- Al2 Cu1 Ir1 [#123]: PET-OMat-S (machine-learned potential) shear modulus (Hill average) 63.71 GPa, Young's modulus (Hill average) 168.6 GPa, elastic constant C11 237.5 GPa, elastic constant C12 109.3 GPa, elastic constant C13 143.3 GPa, elastic constant C33 173.4 GPa
- Mo1 S1 Se1 [#186]: GFN1-xTB (tight binding) (remark: doubtful: it relaxed to a cell whose proportions differ from the given one's by over 8%) shear modulus (Hill average) 22.56 GPa, Young's modulus (Hill average) 58.73 GPa, elastic constant C11 137.4 GPa, elastic constant C12 34.78 GPa, elastic constant C13 10.35 GPa
- β-Y2Si2O7 [C2/m]: PBE shear modulus (Hill average) 59.81 GPa, Young's modulus (Hill average) 156.8 GPa, energy relative to the P21/m structure -10.01 meV/atom, Poisson's ratio (Hill average) 0.311, longitudinal speed of sound in a polycrystal 7.455 km/s; vs experimental value: shear modulus 65 GPa, Young's modulus 188 GPa (beta (type C), ceramic, 300 K, nanoindentation), Poisson's ratio 0.32
- Al5 Co1 Cu1 Ni3 [#99]: SevenNet-0 (machine-learned potential) shear modulus (Hill average) 35.31 GPa, Young's modulus (Hill average) 98.09 GPa, elastic constant C11 175.2 GPa, elastic constant C12 134.7 GPa, elastic constant C13 134.8 GPa, elastic constant C33 168.0 GPa
- LiSbO2 [R-3m]: SevenNet-l3i5+D3(BJ) (machine-learned potential) shear modulus (Hill average) 33.73 GPa, Young's modulus (Hill average) 88.80 GPa, elastic constant C11 146.4 GPa, elastic constant C12 80.02 GPa, elastic constant C13 42.19 GPa, elastic constant C33 118.9 GPa
- Co3 Ru1 Si8 [#65]: GFN1-xTB (tight binding) shear modulus (Hill average) 29.76 GPa, Young's modulus (Hill average) 84.08 GPa
- spinel zinc indate: r2SCAN shear modulus (Hill average) 64.35 GPa, Young's modulus (Hill average) 169.8 GPa, elastic constant C11 224.1 GPa, elastic constant C12 123.5 GPa, elastic constant C44 75.89 GPa
- gallium nitride [#187]: LDA (remark: doubtful: it relaxed to a cell whose proportions differ from the given one's by over 8%) shear modulus (Hill average) 45.64 GPa, Young's modulus (Hill average) 121.2 GPa, elastic constant C11 439.6 GPa, elastic constant C12 310.0 GPa, elastic constant C13 41.07 GPa; vs experimental value: GaN (P63mc): Young's modulus 308 GPa (single crystal); GaN (wurtzite, P63mc): shear modulus 121 GPa (single crystal, indentation)
- ordered CdSe0.2Te0.8 [#139]: MACE-MPA-0 (machine-learned potential) shear modulus (Hill average) 18.54 GPa, Young's modulus (Hill average) 48.62 GPa, elastic constant C11 69.68 GPa, elastic constant C12 34.44 GPa, elastic constant C13 29.62 GPa, elastic constant C33 61.59 GPa
- indium nitride: PW91 (remark: doubtful) shear modulus (Hill average) 53.74 GPa, Young's modulus (Hill average) 141.1 GPa, elastic constant C11 204.6 GPa, elastic constant C12 98.26 GPa, elastic constant C13 77.20 GPa, elastic constant C33 214.4 GPa; vs experimental value: C12 104 GPa (298 K); InN (P63mc): C11 225 GPa (film, grazing-incidence inelastic x-ray scattering), C13 108 GPa (film, grazing-incidence inelastic x-ray scattering), C33 265 GPa (film, grazing-incidence inelastic x-ray scattering)
- Ta2NbC3 [P-62c]: PET-OMat-S (machine-learned potential) shear modulus (Hill average) 121.4 GPa, Young's modulus (Hill average) 313.7 GPa, elastic constant C11 380.5 GPa, elastic constant C12 192.7 GPa, elastic constant C13 137.8 GPa, elastic constant C33 586.5 GPa
- Ir1 Mo1 Si4 Ti2 [#6]: PET-MAD-S 1.6 (machine-learned potential) shear modulus (Hill average) 64.11 GPa, Young's modulus (Hill average) 170.4 GPa
- Cr1 Mn1 Ta2 W2 [#12]: PET-OMat-S (machine-learned potential) shear modulus (Hill average) 77.69 GPa, Young's modulus (Hill average) 209.7 GPa
- Eu1 Se2 Sr1 [#123]: SevenNet-0 (machine-learned potential) shear modulus (Hill average) 23.48 GPa, Young's modulus (Hill average) 59.51 GPa, elastic constant C11 71.42 GPa, elastic constant C12 37.94 GPa, elastic constant C13 17.98 GPa, elastic constant C33 92.94 GPa
- Co2 Ni1 Sn2 [#156]: MACE-MPA-0 (machine-learned potential) shear modulus (Hill average) 53.85 GPa, Young's modulus (Hill average) 141.7 GPa, elastic constant C11 211.8 GPa, elastic constant C12 124.2 GPa, elastic constant C13 57.23 GPa, elastic constant C33 254.2 GPa
- Al1 Ga3 In2 Sb6 [#156]: SevenNet-l3i5 (machine-learned potential) shear modulus (Hill average) 15.28 GPa, Young's modulus (Hill average) 39.60 GPa, elastic constant C11 55.94 GPa, elastic constant C12 22.63 GPa, elastic constant C13 19.34 GPa, elastic constant C33 56.22 GPa
- In4PAs3 [R3m]: GFN1-xTB (tight binding) shear modulus (Hill average) 15.25 GPa, Young's modulus (Hill average) 41.93 GPa, elastic constant C11 79.73 GPa, elastic constant C12 46.79 GPa, elastic constant C13 40.85 GPa, elastic constant C33 87.24 GPa
- Ba2 Hf1 O6 Pb1 [#87]: PBEsol shear modulus (Hill average) 46.87 GPa, Young's modulus (Hill average) 126.8 GPa, elastic constant C11 236.5 GPa, elastic constant C12 87.79 GPa, elastic constant C13 94.01 GPa
- Hf3NbO8 [Amm2]: SevenNet-l3i5 (machine-learned potential) shear modulus (Hill average) 38.59 GPa, Young's modulus (Hill average) 107.5 GPa, Poisson's ratio (Hill average) 0.393, longitudinal speed of sound in a polycrystal 4.856 km/s, transverse speed of sound in a polycrystal 2.041 km/s, elastic Debye temperature 306.2 K
- TiSiO4 [F-43m]: LDA+U shear modulus (Hill average) 23.50 GPa, Young's modulus (Hill average) 65.98 GPa, elastic constant C11 135.1 GPa, elastic constant C12 104.3 GPa, elastic constant C44 31.20 GPa
- Al2 Ga2 N3 Sb1 [#6]: MACE-MPA-0 (machine-learned potential) shear modulus (Hill average) 35.71 GPa, Young's modulus (Hill average) 90.98 GPa, Poisson's ratio (Hill average) 0.274, longitudinal speed of sound in a polycrystal 4.807 km/s, transverse speed of sound in a polycrystal 2.683 km/s, elastic Debye temperature 361.1 K
- PbSe [Fm-3m], on the lattice of SnSe: r2SCAN shear modulus (Hill average) 34.40 GPa, Young's modulus (Hill average) 89.09 GPa, elastic constant C11 182.8 GPa, elastic constant C12 17.17 GPa, elastic constant C44 17.30 GPa; vs experimental value: unstrained PbSe (Fm-3m): shear modulus 26.2 GPa (isotropic average of measured elastic constants), C11 123.7 GPa (300 K); unstrained PbSe (clausthalite, Fm-3m): Young's modulus 66.9 GPa; unstrained PbSe (rock salt, Fm-3m): C12 19.3 GPa (298 K), C44 16.42 GPa (195.8 K)
- Au2 Cu1 Pt3 Sn6 [#164]: PET-OMat-S (machine-learned potential) shear modulus (Hill average) 22.00 GPa, Young's modulus (Hill average) 61.10 GPa, elastic constant C11 106.7 GPa, elastic constant C12 79.53 GPa, elastic constant C13 74.58 GPa, elastic constant C33 163.3 GPa
- Co4GeSi3 [Pmc21]: SevenNet-0 (machine-learned potential) shear modulus (Hill average) 62.53 GPa, Young's modulus (Hill average) 167.7 GPa